First-principles data

Calculations on ordered Hg0.2Mg0.8Te (I-4, tetragonal) with vdW-DF-cx yield a calculated E_g (direct) of 1.652 eV.
With GGA-PBEsol, we obtain for L11 CoPt (R-3m, rhombohedral) ((10-11)-layered antiferromagnetic order) a D_calc of 16.26 g/cm^3 and an average nearest-neighbor distance ⟨d_NN⟩ of 2.600 angstrom. Measurements on CoPt (P4/mmm) find a density of 15.5 g/cm³.
With SCAN, we obtain for CsCl-type LuAu (-3% isotropic strain within the (111) plane) a mean atomic volume of 20.3 Å³/atom. When unstrained LuAu (Pm-3m) is measured, the volume is 21.35 Å³/atom (diffraction).
Calculations on ordered CaZr0.5Ti0.5O3 (P4mm, tetragonal) with HSE yield a calculated band-gap energy of 4.67 eV.
With GGA-PBE, we obtain for ordered LiTa0.5Nb0.5O3 (R-3, rhombohedral) (7.5 GPa) (remark: doubtful) a hole conductivity effective mass (directional harmonic mean) of 1.711 mₑ.
Calculations on GeSi2 (P-3m1, trigonal) with LAK yield a calculated band-gap energy of 1.11 eV.
With GGA-PBE, we obtain for an ultrathin sheet of VTe2 an average nearest-neighbor distance ⟨d_NN⟩ of 2.720 angstrom, an out-of-plane distance between the outermost atoms of 3.506 angstrom, an a-axis lattice constant of 3.602 angstrom and a ⟨d⟩ from the V site to its 6 NNs of 2.720 angstrom.
With GLLB-SC, we obtain for an ultrathin sheet of Sb2SeTe2 a calculated band-gap energy of 1.44 eV.
Calculations on V2WMoSe8 (P-6m2) (on the lattice of V2WMoS8) with rev-vdW-DF2 yield a total magnetic moment per atom of 0.07 μ_B/atom.
With GGA-PBE, we obtain for SrMnF4 (I4/mcm, tetragonal) a ΔE_f of -3.10 eV per atom.
Calculations on NaSn2As2 (R-3m, rhombohedral) (-0.5% isotropic strain within the (0001) plane) with GGA-PBEsol yield a calculated band-gap energy of 0.00 eV. Experiment gives unstrained NaSn2As2 (R-3m) a band gap of 0 eV (metallic, no gap).
With GGA-PBEsol, we obtain for KZnLaH6 (P3m1, trigonal) a hole conductivity effective mass (directional harmonic mean) of 0.505 mₑ.
With GGA-PBE, we obtain for LiPt2 (Fd-3m) a mean density of states in a window of roughly ±0.2 eV centred on E_F of 0.387 states/eV per atom.
With GGA-PBEsol, we obtain for NiZn (P4/mmm, tetragonal) (lattice parameters set to PdZn values) an average nearest-neighbor distance ⟨d_NN⟩ of 2.627 angstrom and a ⟨d⟩ from the Ni site to its 12 NNs of 2.707 angstrom.
Calculations on tetragonal Fe2As with WC yield a total magnetic moment per atom of 1.09 μ_B/atom.
Calculations on an ultrathin sheet of Sn3PbO4 (uniaxial strain of +1.6% in the sheet plane, transverse to the shortest primitive vector) with GGA-PBE (remark: doubtful) yield a conduction band minimum below the vacuum level of 2.53 eV.
With r²SCAN, we obtain for ordered TiVSi1.5Ge0.5 (Pm, monoclinic) (+2% uniaxial strain parallel to [010]) a mean atomic volume of 14.3 Å³/atom.
Calculations on Ti2MoN3 (P-3m1) (at 20 GPa) with optB86b-vdW yield a mean density of states in a window of roughly ±0.2 eV centred on E_F of 0.470 states/eV per atom.
With MACE-MPA-0 (machine-learned potential), we obtain for GaSc3O6 (R-3, rhombohedral) (6 GPa) a mean atomic volume of 11.5 Å³/atom.
Calculations on Al3P2As (P3m1, trigonal) (lattice parameters set to Ga3P2As values) with HSE yield a calculated E_g (direct) of 3.289 eV.
Calculations on ordered In0.375Ga0.5Al0.125As (Pm, monoclinic) (lattice parameters set to In3Ga4AlP8 values) with PBE+D3 yield an average electron effective mass of 0.05 mₑ.
With r²SCAN, we obtain for Mn2V2CrO8 (Cmce, orthorhombic) a total magnetic moment per atom of 0.46 μ_B/atom.
With HSE06@PBE, we obtain for an ultrathin sheet of ordered Hf0.5Zr0.5Se2 (ε_biax = +0.8% in plane) an ionization energy of 5.99 eV.
Calculations on Mg2Cd2SeTe3 (C2) with r²SCAN yield a static dielectric constant κ of 8.7.